[DFT (r2SCAN)] AuAg4 intermetallic [Immm]: lattice parameter a = 2.909 Å, cell parameter along the b axis = 4.105 Å, cell parameter along the c axis = 14.50 Å, density = 12.05 g cm⁻³, average nearest-neighbor distance ⟨d_NN⟩ = 2.891 Å
[hybrid DFT (HSE06)] sodium copper cadmium sulfide NaCuCdS2 [P3m1], at a pressure of 1.5 GPa: lattice parameter a = 3.967 Å, cell parameter along the c axis = 7.245 Å, density = 4.424 g cm⁻³, average nearest-neighbor distance ⟨d_NN⟩ = 2.507 Å, minimum first-shell distance around Cd = 2.524 Å, longest Cd bond length in the first coordination shell = 2.550 Å
[DFT (r2SCAN)] Hf2Fe2Ir2AlGa [P-4m2]: lattice parameter a = 4.342 Å, cell parameter along the c axis = 12.28 Å, density = 13.62 g cm⁻³, average nearest-neighbor distance ⟨d_NN⟩ = 2.654 Å
[DFT (PBEsol)] SmYCo [Immm], +1% biaxial strain in the (100) plane (remark: doubtful): lattice parameter a = 3.652 Å, cell parameter along the b axis = 6.892 Å, cell parameter along the c axis = 11.79 Å, density = 6.673 g cm⁻³, average nearest-neighbor distance ⟨d_NN⟩ = 2.603 Å, minimum first-shell distance around Y = 2.754 Å
[HSE06+D3] BNH5Cl [Cmc2_1]: lattice parameter a = 6.640 Å, cell parameter along the b axis = 5.936 Å, cell parameter along the c axis = 8.134 Å, density = 1.353 g cm⁻³, average nearest-neighbor distance ⟨d_NN⟩ = 1.198 Å; vs observed: a = 6.703, b = 5.923, c = 8.292 Å (150 K, diffraction, on the paper's own axes)
[DFT (r2SCAN)] Zr2Mn3In intermetallic [R-3m], at a pressure of 5 GPa: lattice parameter a = 4.920 Å, cell parameter along the c axis = 13.27 Å, density = 8.279 g cm⁻³, average nearest-neighbor distance ⟨d_NN⟩ = 2.626 Å, mean In-site bond distance (CN = 6) = 2.628 Å
[r²SCAN+rVV10] Al3B5N5P3 [P3m1]: lattice parameter a = 2.744 Å, cell parameter along the c axis = 25.83 Å, density = 2.937 g cm⁻³, average nearest-neighbor distance ⟨d_NN⟩ = 1.840 Å
[DFT (r2SCAN)] titanium hafnium vanadium oxide TiHf2VO8 [C222], -2% (100) biaxial strain: lattice parameter a = 5.594 Å, cell parameter along the b axis = 9.836 Å, cell parameter along the c axis = 5.392 Å, density = 6.535 g cm⁻³, average nearest-neighbor distance ⟨d_NN⟩ = 1.952 Å, lattice strain Δd/d_0 of the (100) planes = 2.537 %
[DFT (r2SCAN)] zirconium titanium molybdenum nitride ZrTi2MoN4 [R3m], -1.5% (0001) biaxial strain: lattice parameter a = 3.029 Å, cell parameter along the c axis = 30.61 Å, density = 6.943 g cm⁻³, average nearest-neighbor distance ⟨d_NN⟩ = 2.139 Å, minimum first-shell distance around Zr = 2.233 Å, longest Zr bond length in the first coordination shell = 2.240 Å
[DFT (r2SCAN)] NbRu5CoAl5 [I-4m2], at 12 GPa: lattice parameter a = 4.169 Å, cell parameter along the c axis = 17.65 Å, density = 8.575 g cm⁻³, average nearest-neighbor distance ⟨d_NN⟩ = 2.533 Å, minimum first-shell distance around Al = 2.505 Å, longest Al bond length in the first coordination shell = 3.024 Å
[hybrid DFT (HSE06)] Ga2Al3NP4 [R3m]: lattice parameter a = 3.721 Å, cell parameter along the c axis = 45.68 Å, density = 3.258 g cm⁻³, average nearest-neighbor distance ⟨d_NN⟩ = 2.217 Å
[DFT (r2SCAN)] Sc8C2N2Se3S [C2/m]: lattice parameter a = 11.98 Å, cell parameter along the b axis = 6.926 Å, cell parameter along the c axis = 7.237 Å, density = 4.515 g cm⁻³, average nearest-neighbor distance ⟨d_NN⟩ = 2.415 Å, conventional-cell β = 123.5 deg
[HSE06+D3] C7H8N2O2 [Cc]: lattice parameter a = 10.71 Å, cell parameter along the b axis = 11.45 Å, cell parameter along the c axis = 7.536 Å, density = 1.458 g cm⁻³, average nearest-neighbor distance ⟨d_NN⟩ = 1.142 Å, conventional-cell β = 131.4 deg; vs observed: b = 11.63 Å (single crystal, 150 K, single-crystal X-ray diffraction, on the paper's own axes)
[r²SCAN+D3(BJ)] Zr4S2Se5Te [P3m1], -0.5% biaxial strain in the (0001) plane: lattice parameter a = 3.756 Å, cell parameter along the c axis = 24.78 Å, density = 5.218 g cm⁻³, average nearest-neighbor distance ⟨d_NN⟩ = 2.660 Å, minimum first-shell distance around Te = 2.895 Å, longest Te bond length in the first coordination shell = 2.895 Å
[DFT (r2SCAN)] zirconium nickel germanide ZrNi3Ge4 [Pm]: lattice parameter a = 5.087 Å, cell parameter along the b axis = 3.808 Å, cell parameter along the c axis = 6.211 Å, density = 7.727 g cm⁻³, average nearest-neighbor distance ⟨d_NN⟩ = 2.440 Å, conventional-cell β = 94.78 deg
[DFT (PBEsol)] Pt7Ni4 [P-1], -2% biaxial strain in the (010) plane: lattice parameter a = 4.509 Å, cell parameter along the b axis = 4.754 Å, cell parameter along the c axis = 6.928 Å, density = 18.18 g cm⁻³, average nearest-neighbor distance ⟨d_NN⟩ = 2.580 Å, minimum first-shell distance around Pt = 2.565 Å
[DFT (PBEsol)] Mg2ZnBN3 [P6_3/mmc]: lattice parameter a = 3.436 Å, cell parameter along the c axis = 16.53 Å, density = 3.278 g cm⁻³, average nearest-neighbor distance ⟨d_NN⟩ = 1.743 Å
[DFT (r2SCAN)] barium lanthanum ruthenium oxide Ba2LaRuO6 [P-1]: lattice parameter a = 6.025 Å, cell parameter along the b axis = 6.025 Å, cell parameter along the c axis = 6.058 Å, density = 6.468 g cm⁻³, average nearest-neighbor distance ⟨d_NN⟩ = 2.160 Å
[r²SCAN+D3(BJ)] AgS2TaO7 [Cmcm], -0.8% (100) biaxial strain: lattice parameter a = 10.90 Å, cell parameter along the b axis = 7.635 Å, cell parameter along the c axis = 7.109 Å, density = 5.219 g cm⁻³, average nearest-neighbor distance ⟨d_NN⟩ = 1.685 Å, minimum first-shell distance around O = 1.490 Å
[DFT (r2SCAN)] monoclinic Pt3Si, -2% (100) biaxial strain: lattice parameter a = 7.737 Å, cell parameter along the b axis = 7.703 Å, cell parameter along the c axis = 5.281 Å, density = 17.37 g cm⁻³, average nearest-neighbor distance ⟨d_NN⟩ = 2.371 Å, minimum first-shell distance around Si = 2.325 Å; vs observed: Pt3Si (C2/m): a = 7.724, b = 7.767, c = 5.39 Å (on the paper's own axes); unstrained Pt3Si (α, low-temperature, GePt3 type, C2/m): density 17.56 g/cm³
[DFT (r2SCAN)] FePtNi4 intermetallic [Cmmm]: lattice parameter a = 3.619 Å, cell parameter along the b axis = 10.67 Å, cell parameter along the c axis = 3.633 Å, density = 11.50 g cm⁻³, average nearest-neighbor distance ⟨d_NN⟩ = 2.501 Å, minimum first-shell distance around Ni = 2.460 Å
[HSE06+D3] CClN [I4mm], at a pressure of 1.5 GPa: lattice parameter a = 4.738 Å, cell parameter along the c axis = 5.548 Å, density = 1.639 g cm⁻³, average nearest-neighbor distance ⟨d_NN⟩ = 1.304 Å
[DFT (r2SCAN)] YCu2Sn2 [P4/nmm], +2% biaxial strain in the (001) plane: lattice parameter a = 4.428 Å, cell parameter along the c axis = 10.51 Å, density = 7.304 g cm⁻³, average nearest-neighbor distance ⟨d_NN⟩ = 2.701 Å, minimum first-shell distance around Sn = 2.482 Å, longest Sn bond length in the first coordination shell = 2.638 Å
[rev-vdW-DF2] Mo2Se3Te [P-6m2]: lattice parameter a = 3.359 Å, cell parameter along the c axis = 26.57 Å, density = 7.119 g cm⁻³, average nearest-neighbor distance ⟨d_NN⟩ = 2.590 Å